Simulation summary

We ran GW (G₀W₀@PBEsol) on ordered Ga0.5Al0.5N (P3m1) (-1% uniaxial strain parallel to [11-20]) and found that its calculated smallest direct gap is 4.292 eV. We ran PBEsol+D3(BJ) on NaTlO (P6_3mc) ((0001) plane strained biaxially by +0.5%) and found that its calculated smallest direct gap is 1.544 eV. Experiment gives CrPS4 (C2/m) an ordered moment of 2.8 μB (for Cr, give or take 0.1, at 3 K, by neutron diffraction, on a powder). We ran RPBE on CrPS4 (C2/m) (under biaxial strain of -2.25% in the (001) plane, other dimensions fixed) and found that its largest spin moment on one atom is 2.627 μB. We ran PBEsol on Mo6PtAl (Pm-3) (+0.75% uniaxial strain parallel to [111]) and found that its density of states within about 0.2 eV of the Fermi level is 0.525 states/eV per atom, its energy relative to the unstrained cell is 0.642 meV/atom and its uniaxial stress, positive in tension is 1.966 GPa.